DFT results

WTaIrPt (space group Pmm2, no. 25), at 12 GPa by r2SCAN => density of states within about 0.2 eV of the Fermi level 0.611 states/eV per atom, mean Fermi velocity 4.551 10⁵ m/s
CoNi₂Cu (space group C2/m, no. 12), +2% biaxial strain in the (001) plane by PBE => density of states within about 0.2 eV of the Fermi level 1.061 states/eV per atom, mean Fermi velocity 2.630 10⁵ m/s, spin polarisation near the Fermi level -66.91 %, largest spin moment on one atom 1.714 μB
L10 NiFe (space group P4/mmm, no. 123), -1.5% uniaxial strain along [001] by WC => density of states within about 0.2 eV of the Fermi level 0.655 states/eV per atom, mean Fermi velocity 4.522 10⁵ m/s, spin polarisation near the Fermi level -43.49 %, largest spin moment on one atom 2.609 μB; vs measured: unstrained Fe0.5Ni0.5 (alloy, Fm-3m): ordered moment = 2.6 μB (for Fe, neutron diffraction and magnetometry)
Ba₂FeNbO₆ (space group P4/mmm, no. 123), -2% biaxial strain in the (110) plane by r2SCAN+rVV10 (remark: not the ground state) => density of states within about 0.2 eV of the Fermi level 0.129 states/eV per atom, spin polarisation near the Fermi level -41.97 %, largest spin moment on one atom 3.991 μB
GaInAsBi (space group Pmm2, no. 25) by PBE (remark: doubtful) => density of states within about 0.2 eV of the Fermi level 0.079 states/eV per atom
rock-salt LaAs (space group Fm-3m, no. 225), -1.2% biaxial strain in the (001) plane by r2SCAN (remark: doubtful) => density of states within about 0.2 eV of the Fermi level 0.041 states/eV per atom
La₂CuMg (space group P4/mmm, no. 123) by PBEsol => density of states within about 0.2 eV of the Fermi level 1.157 states/eV per atom, mean Fermi velocity 2.910 10⁵ m/s
ZrNbC₂ (space group R-3m, no. 166), on the lattice of TiNbC2 by PBE => density of states within about 0.2 eV of the Fermi level 0.279 states/eV per atom, mean Fermi velocity 6.811 10⁵ m/s
Hf2TiNiSi4 (space group Pm) by PBE => density of states within about 0.2 eV of the Fermi level 0.525 states/eV per atom
Cu₂AuAg (space group Pmm2, no. 25), -1% biaxial strain in the (001) plane by LDA (VWN) => density of states within about 0.2 eV of the Fermi level 0.275 states/eV per atom, mean Fermi velocity 9.613 10⁵ m/s
CrW₃C₂N₂ (space group Fmm2, no. 42), +2.4% biaxial strain in the (001) plane, other dimensions held by r2SCAN => density of states within about 0.2 eV of the Fermi level 0.407 states/eV per atom, energy relative to the unstrained cell 33.75 meV/atom, mean in-plane stress, positive in tension 21.67 GPa
Cd2SeTe (space group R-3m) by PBEsol => density of states within about 0.2 eV of the Fermi level 0.322 states/eV per atom, mean Fermi velocity 4.889 10⁵ m/s
B2 PdIn, at 9 GPa by PBEsol => density of states within about 0.2 eV of the Fermi level 0.313 states/eV per atom, mean Fermi velocity 10.80 10⁵ m/s, melting point 1775 K; vs measured: PdIn (CsCl type, Pm-3m) at ambient pressure: melting point = 1285 °C, or 1558 K
HfMo₂N₃ (space group P-3m1, no. 164) by PBE => density of states within about 0.2 eV of the Fermi level 0.506 states/eV per atom
FePd₃ (space group Pmmm, no. 47), on the lattice of FeCo3 by SCAN => density of states within about 0.2 eV of the Fermi level 0.517 states/eV per atom, mean Fermi velocity 5.318 10⁵ m/s, spin polarisation near the Fermi level -33.74 %, largest spin moment on one atom 2.980 μB; vs measured: unstrained FePd3 (Cu3Au type, Pm-3m): ordered moment = 2.72 μB (for Fe, ordered state)
AgCuAl2 (space group R3m) by r2SCAN => density of states within about 0.2 eV of the Fermi level 0.263 states/eV per atom
Ir₅PdGe₂Si (space group Amm2, no. 38), at 3 GPa by LDA => density of states within about 0.2 eV of the Fermi level 0.944 states/eV per atom
HgGeSbBi (space group R3m, no. 160) by PBE => density of states within about 0.2 eV of the Fermi level 0.455 states/eV per atom, mean Fermi velocity 4.301 10⁵ m/s
hexagonal TaB₂ by r2SCAN => density of states within about 0.2 eV of the Fermi level 0.319 states/eV per atom, mean Fermi velocity 9.109 10⁵ m/s
Co (space group Fm-3m, no. 225) by revPBE => density of states within about 0.2 eV of the Fermi level 1.163 states/eV per atom, mean Fermi velocity 3.770 10⁵ m/s, spin polarisation near the Fermi level -73.59 %, largest spin moment on one atom 1.744 μB; vs measured: Co (cubic close-packed (fcc), nanocrystalline, Fm-3m): ordered moment = 1.8 μB (film, 21.6 nm, for Co, 300 K, SQUID magnetometry)
Cu2ZnSnO4 (space group P-3m1) by PBE => density of states within about 0.2 eV of the Fermi level 0.629 states/eV per atom
Mg₂CuCd (space group Fm-3m, no. 225) by SCAN => density of states within about 0.2 eV of the Fermi level 0.262 states/eV per atom, mean Fermi velocity 12.83 10⁵ m/s
A15 V₃Sn, +1.5% biaxial strain in the (001) plane by r2SCAN => density of states within about 0.2 eV of the Fermi level 1.255 states/eV per atom
TiNb₄Ru₅ (space group P4/mmm, no. 123) by WC => density of states within about 0.2 eV of the Fermi level 1.049 states/eV per atom
SrCaFeNbO6 (space group F-43m) by r2SCAN => density of states within about 0.2 eV of the Fermi level 0.552 states/eV per atom, spin polarisation near the Fermi level -52.48 %, largest spin moment on one atom 1.847 μB
tetragonal perovskite SrRuO₃ (space group I4/mcm, no. 140), +2.4% uniaxial strain along [100] by SCAN => density of states within about 0.2 eV of the Fermi level 0.623 states/eV per atom, spin polarisation near the Fermi level 23.13 %, largest spin moment on one atom 0.140 μB; vs measured: unstrained SrRuO3 (perovskite, Pnma): ordered moment = 1.4 μB (for Ru, neutron diffraction)
CoCuAl₅ (space group Cm, no. 8) by LAK => density of states within about 0.2 eV of the Fermi level 0.308 states/eV per atom
HfN (space group P63/mmc), -2% biaxial strain in the (0001) plane by PBE => density of states within about 0.2 eV of the Fermi level 0.277 states/eV per atom, energy relative to the unstrained cell 18.70 meV/atom, mean in-plane stress, positive in tension -12.81 GPa
Co₂Ni₂GeSi₃ (space group Pm, no. 6), -4.5% biaxial strain in the (100) plane by PBEsol => density of states within about 0.2 eV of the Fermi level 0.397 states/eV per atom, energy relative to the unstrained cell 40.27 meV/atom, mean in-plane stress, positive in tension -12.28 GPa
TiCoNi₂Al₂ (space group Amm2, no. 38), -1.6% uniaxial strain along [010] by PBEsol => density of states within about 0.2 eV of the Fermi level 0.590 states/eV per atom, energy relative to the unstrained cell 1.916 meV/atom, uniaxial stress, positive in tension -3.227 GPa
Ga (space group Cmce, no. 64), -3.6% biaxial strain in the (001) plane by LDA => density of states within about 0.2 eV of the Fermi level 0.226 states/eV per atom
SrNbO₃ (space group Cmcm, no. 63) by AM05 => density of states within about 0.2 eV of the Fermi level 0.335 states/eV per atom